Computed values

| compound | space group | case | theory | remark | result | experimental value |
|---|---|---|---|---|---|---|
| Rh2Be | I4/mmm | - | r2SCAN meta-GGA | - | Fermi-surface variation of the superconducting energy gap Δ calculated with r2SCAN 58 %; ξ_clean (r²SCAN) 117 nm; clean-limit London penetration depth 37 nm; r2SCAN product λ⟨ω²⟩ of EPC constant and mean square phonon frequency 297 meV²; r2SCAN logarithmically averaged phonon energy ħω_log 19.2 meV | - |
| TiSe2 | P6_3/mmc, No. 194 | - | HSE06+D3 | - | atomic volume 20.8 A^3/atom | TiSe2 (P-3m1): volume = 21.60 Å³/atom (diffraction) |
| 2H-CuAlO2 | P6_3/mmc, No. 194 | - | HSE06 hybrid DFT | - | calculated band gap 3.53 eV | - |
| Sc3Ir4In | Im-3m, No. 229 | - | r2SCAN meta-GGA | - | atomic volume 16.5 A^3/atom | - |
| ZnCN2 | C2/c, No. 15 | - | r2SCAN meta-GGA | - | density 3.46 g/cm3; energy relative to competing phases 42 meV per atom; energy of cohesion 4.77 eV per atom | - |
| zinc-blende GaP | F-43m | - | HSE06 hybrid DFT | without LO-TO splitting | top zone-centre optical mode 362 cm^-1 | highest zone-centre phonon = 365 cm⁻¹ (zincblende, quoted experimental phonon frequency) |
| LiBePdBr5 | P2_1/m, No. 11 | - | r²SCAN+rVV10 | - | density 4.32 g/cm3; energy relative to competing phases 44 meV per atom; energy of cohesion 3.14 eV per atom | - |
| Rb2AgP | Cmcm, No. 63 | start: r²SCAN | derived from G0W0 from r²SCAN | - | calculated absolute difference between the G0W0 band gap and 2.3 eV 0.21 eV | - |
| Sc3Fe3SiAs2 | P-62m, No. 189 | - | r2SCAN meta-GGA | - | density 5.71 g/cm3; energy of cohesion 4.87 eV per atom; N(EF) 0.315 per eV per atom | - |
| SrCu2Zn | R-3m, No. 166 | - | DFT (PBEsol) | - | atomic volume 20.1 A^3/atom | - |
| LiYS2 | I41/amd | - | r2SCAN meta-GGA | - | me* 0.43 m0 | - |
| Tl3CS3Cl | R3m, No. 160 | - | r²SCAN+rVV10 | - | atomic volume 25.1 A^3/atom | - |
| LiGdCl4 | I4_1/a, No. 88 | - | r²SCAN+rVV10 | - | calculated direct gap Eg^dir 3.65 eV | - |
| Na9H4F5 | Immm, No. 71 | - | HSE06+D3 | - | calculated direct gap Eg^dir 6.05 eV; energy relative to competing phases 5 meV per atom | - |
| CuIn3P2S2 | P-4m2 | - | r²SCAN, at 300 K with vibrations | - | equilibrium volume at room temperature (r2SCAN + phonons) 23.66 A^3/atom | - |
| fluorite-type CuAl2 | - | compare: mixture | PBEsol against the same mixture | - | formation energy with respect to competing phases (PBEsol) -42 meV per atom | - |
| TaO2I | Cmcm | - | optB86b-vdW | - | atomic volume 19.2 A^3/atom | - |
| cadmium thiogallate (CdGa2S4) | - | - | r2SCAN meta-GGA | - | r2SCAN high-frequency relative permittivity 5.43 | electronic permittivity = 6.2 (along c, 300 K) |
| KNa2In2As3 | P-4m2, No. 115 | - | r2SCAN meta-GGA | - | net spin moment 0.00 μB/atom | - |
| In2Se2S | Cc, No. 9 | - | HSE06 hybrid DFT | - | calculated band gap 1.94 eV | - |
| NaCa4Pb13Sb2 | P4/m | - | r²SCAN, for the best-conducting or the mean polarisation | - | lowest plasmon energy (best-conducting or mean polarization) 12.80 eV | - |
| Ti3TaC4 | Pm-3m, No. 221 | - | r2SCAN meta-GGA | - | net spin moment 0.00 μB/atom | - |
| Sc2Rh5GaB2 | P4/mbm, No. 127 | - | DFT (PBEsol) | - | full-QHA αV/3 at room temperature (PBEsol) 8.9 ×10⁻⁶ K⁻¹; fraction of the positive thermal expansion canceled by negative-Grüneisen modes at room temperature (PBEsol) 0.0 % | - |
| RbBH4 | P4_2/nmc, No. 137 | gap: G0W0 | the Bethe-Salpeter equation (on r²SCAN's bands, from G0W0's gap) | - | calculated excitation energy of the lowest bright exciton (using the G0W0 quasiparticle gap) 8.16 eV | - |